Measurements on Cu2O (Pn-3m) find a Poisson's ratio of 0.455 (Cu2O type, Hill average from single-crystal elastic constants, ultrasonic pulse), a longitudinal speed of sound of 4.5 km/s (single crystal) and a Debye temperature of 188 K. At the r2SCAN level, cuprite (cuprous oxide) shows a Poisson's ratio (Voigt–Reuss–Hill average) of 0.472, a longitudinal sound speed in the polycrystalline material of 4.698 km/s, a polycrystalline shear wave velocity of 1.087 km/s and a Θ_D (elastic) of 158.3 K. According to r2SCAN, ordered GaP0.2As0.8 (R3m, rhombohedral) has an effective mass of electrons of 0.08 m0. According to PBE, Mg3ZnSi2O8 (R-3m) (+1.6% biaxial strain in the (0001) plane) has a theoretical bandgap energy of 3.2 eV. At the PBE level, Y3ReO8 (Cmcm) shows a theoretical bandgap energy of 1.9 eV. According to Stillinger-Weber (force field), ordered Hg0.5Zn0.5S0.5Se0.5 (R3m, rhombohedral) has a cell volume per atom of 24 Å^3/atom. At the GFN1-xTB (tight binding) level, zinc blende aluminum phosphide (F-43m, cubic) shows a cell volume per atom of 21 Å^3/atom. According to PW91, TiW (Pm-3m, cubic) (remark: doubtful: it includes the strain energy of another functional's geometry) has an energy relative to the P4/mmm phase of -56.57 meV per atom. According to AM05, Cs2SrV4O12 (P4/mmm) (+3% uniaxial strain along [001]) has an effective mass of electrons of 2.34 m0. According to LDA, Al2AsBi (R3m, rhombohedral) (on the lattice of Al2SbBi) has a ⟨d_NN⟩ of 2.614 angstrom and an average distance from the As site to its 4 nearest neighbors of 2.619 angstrom. According to r2SCAN, Ta3IrO8 (P2/m, monoclinic) (remark: doubtful) has a DOS near E_F (about ±0.4 eV) of 0.294 states/eV per atom. According to PBE+D3(BJ), VSnS3Se (P3m1, trigonal) (+3.6% shear strain between [11-20] and [1-100]) has a theoretical bandgap energy of 0.0 eV. According to PBEsol, ordered Hf0.25Zr0.75O2 (Pmm2, orthorhombic) (+2% uniaxial strain along [010]) has a cell parameter a of 3.538 angstrom, a b-axis length of 7.297 angstrom, a c-axis length of 5.157 angstrom, a crystal density of 7.235 g/cm³, a ⟨d_NN⟩ of 2.070 angstrom and a shortest bond length from Hf to its first coordination sphere of 2.053 angstrom. In experiments on unstrained ZnS (2H, P63mc), the band gap is 3.91 eV (2 K, gap at Gamma). According to r2SCAN, wurtzite zinc sulfide (P63mc, hexagonal) (+1.2% shear strain between [11-20] and [1-100]) has a theoretical E_g^dir of 2.608 eV. According to PBEsol, Cs2FCl (R-3m) (+2.4% biaxial strain in the (0001) plane, other dimensions held) has a lowest Γ-point phonon frequency excluding acoustic modes (imaginary reported as negative) of 41.37 cm⁻¹. At the rev-vdW-DF2 level, ordered CuGeSe1.5Te0.5 (Pm, monoclinic) (on the lattice of Sn2Ge2Se3Te) shows a ⟨d_NN⟩ of 2.578 angstrom and an avg. 1NN shell distance (Cu site) of 2.776 angstrom. When Ag (Fm-3m) is measured, the volume is 16.87 Å³/atom (diffraction). According to LDA, Ag (Im-3m) has a cell volume per atom of 16 Å^3/atom.